DFT results

Formula; Symmetry; Case; Theory; Remark; Highest-frequency Γ mode without LO–TO splitting [cm⁻¹]; experiment
ordered Cs0.4Li0.6I; C2/m; -; DFT-PBEsol; without LO-TO splitting; 311; -
VNbW2C2; Pm; -; SevenNet-0 (machine-learned potential); without LO-TO splitting; 636; -
PbCd3S4; Cm; +1% biaxial strain in the (100) plane; MACE-MPA-0 (machine-learned potential); without LO-TO splitting; 276; -
NaLaVO4; P4/nmm; -; DFT-PBEsol; "not the ground state; without LO-TO splitting"; 884; -
MgCd3S4; R3m; -3% biaxial strain in the (10-10) plane; DFT-HSE06; without LO-TO splitting; 381; -
ordered Sn0.1Si0.9; Imm2; -; PET-OMAD-S (machine-learned potential); without LO-TO splitting; 492; -
MgInAlTe4; I-4; -; DFT-PBEsol; without LO-TO splitting; 320; -
ordered Ge0.25Sn0.625Si0.125; Cmm2; +1.5% biaxial strain in the (001) plane; SevenNet-0 (machine-learned potential); without LO-TO splitting; 321; -
BaIrGa2; R-3m; -; PET-OMat-S (machine-learned potential); without LO-TO splitting; 192; -
Fr2AgGaF6; Fm-3m; -; HSE03; without LO-TO splitting; 497; -
Ag2ZnSiS4; I-42m; -; DFT-r2SCAN; without LO-TO splitting; 510; -
ScPSe; I4/mmm; -; PET-OMat-S (machine-learned potential); without LO-TO splitting; 258; -
TiMoN; P4/nmm; -; DFT-HSE06; without LO-TO splitting; 635; -
In2Al3P4Sb; R3m; +2% biaxial strain in the (11-20) plane, other dimensions held; DFT-HSE06; without LO-TO splitting; 432; -
Ir3In; Pm-3m; -; DFT-PBEsol; without LO-TO splitting; 205; -
LaCoIrGe2; I-4m2; -; DFT-r2SCAN; without LO-TO splitting; 264; -
NbCuSn; P6_3/mmc; -; DFT-r2SCAN; without LO-TO splitting; 212; -
CsRbK2I4; P2/m; -; WC; without LO-TO splitting; 125; -
stannite silver zinc tin sulfide; -; -0.5% biaxial strain in the (110) plane; DFT-HSE06; without LO-TO splitting; 346; -
Sc2GeMoO8; I-4; -; DFT-PBEsol; without LO-TO splitting; 831; -
Ta3Mo3Pt2; R32; -; DFT-PBEsol; without LO-TO splitting; 271; -
ZnAlSbTe; R3m; -2% uniaxial strain along [1-100]; DFT-r2SCAN; without LO-TO splitting; 326; -
trimanganese silicide; Pm-3n; on the lattice of Mo3Si; DFT-HSE06; "doubtful; without LO-TO splitting"; 415; -
KF2H; P6_3/mmc; -; DFT-PBEsol; without LO-TO splitting; 2112; KF2H (I4/mcm): highest zone-centre phonon 1450 cm⁻¹ (infrared absorption between 90 and 293 K)
SrLiO2; P4/mmm; -; DFT-PBEsol; without LO-TO splitting; 531; -
In2SnS; R-3m; -; PET-MAD-S 1.6 (machine-learned potential); without LO-TO splitting; 124; -
Ca3FeNb2O9; P-3m1; -; MACE-MPA-0 (machine-learned potential); without LO-TO splitting; 763; -
LaScNi2Sn2; P-3m1; +0.75% shear strain between [11-20] and [0001]; DFT-HSE06; without LO-TO splitting; 234; -
CuPt3Al8; Pm-3m; -; MACE-MPA-0 (machine-learned potential); without LO-TO splitting; 303; -
Mg3ZrRh4; P4/mmm; -; DFT-PBEsol; without LO-TO splitting; 333; -
Y2ZrN3; P-3m1; at 12 GPa; HSE12s; without LO-TO splitting; 566; -
Sr2Pb; Fm-3m; -; PET-OMAD-S (machine-learned potential); without LO-TO splitting; 104; -